Calculated properties

According to PBEsol, Cs2ReCl6 in Fm-3m has a bulk modulus K of 12 GPa.
According to optB88-vdW, a sheet of VSe2 (+1% uniaxial strain along a shortest lattice vector, other dimensions held) (remark: not the ground state) has a vacuum work function of 5.23 eV.
According to HSE03, Si3CO8 in C2 has a calculated energy gap of 7.58 eV.
According to PBE, NbVS5 in Pmn21 has a heat of formation of -0.61 eV atom⁻¹.
At the PBE+D3(BJ) level, SnSSe in R3m (on the lattice of WSSe) shows an average nearest-neighbour interatomic distance of 2.648 Å and an average distance from the Sn site to its 6 nearest neighbors of 2.697 Å.
At the PBEsol level, a sheet of Cr3Se4 (-1% uniaxial strain along a shortest lattice vector) shows a vacuum work function of 5.10 eV.
According to PBE, FeCoGa2 in P4/mmm (in the unit cell of FePtGa2) (remark: doubtful) has a density of states within about 0.2 eV of the Fermi energy of 0.844 states/eV per atom, a ⟨vF⟩ of 2.411 10⁵ m/s, a spin polarisation in the vicinity of the Fermi level of -57.10 % and a largest single-site spin moment (m_max) of 1.187 μB.
According to SevenNet-0 (machine-learned potential), Rb2SrCaBr6 in P21/c has a cell volume per atom of 38.2 A^3/atom.
In experiments on unstrained MnPS3 (C2/m), the ordered moment is 4.43 μB (for Mn, by neutron diffraction). At the LDA level, MnPS3 in C2/m (biaxial ε∥ = +2%, (001) plane) shows a largest single-site spin moment (m_max) of 3.896 μB, an E(ε) − E(0) of 5.983 meV/atom and an average of the two in-plane principal stresses (tension taken as positive) of 2.779 GPa.
At the HSE06@PBE level, CdZn2O3 in I-4m2 ((001) plane strained biaxially by +1.5%, remaining dimensions unchanged) shows a calculated minimum direct band gap of 1.699 eV.
At the r2SCAN+D4 level, BaSi in Cmcm (remark: doubtful) shows a ⟨vF⟩ of 2.963 10⁵ m/s.
According to GFN1-xTB (tight binding), B2NP in R3m (biaxial ε∥ = -1%, (0001) plane) has an E(ε) − E(0) of 2.711 meV/atom and an average of the two in-plane principal stresses (tension taken as positive) of -4.943 GPa.
At the PBE+D3(BJ) level, TaWSSe3 in P3m1 shows a lattice parameter along the a axis of 3.319 Å, a unit cell dimension c of 12.55 Å, a theoretical density of 8.795 g/cm^3, an average nearest-neighbour interatomic distance of 2.524 Å, a minimum distance from Ta to its nearest neighbors of 2.573 Å and a longest Ta bond length in the first coordination shell of 2.576 Å.
According to rev-vdW-DF2, Hf3BC2 in I4/mmm (at a pressure of 16 GPa) has a density of states within about 0.2 eV of the Fermi energy of 0.258 states/eV per atom.
At the LDA level, 1T-HfSe2 in P-3m1 shows an isotropic shear modulus μ (Hill approximation) of 28.90 GPa, a Young's modulus (Voigt–Reuss–Hill average) of 69.67 GPa, an elastic constant C11 of 127.6 GPa, an elastic constant C12 of 24.18 GPa and an elastic constant C13 of 9.39 GPa.
According to r²SCAN, WFe in Cmmm (biaxial ε∥ = -1.2%, (001) plane) has a density of states within about 0.4 eV of the Fermi energy of 0.642 states/eV per atom and a largest single-site spin moment (m_max) of 2.391 μB.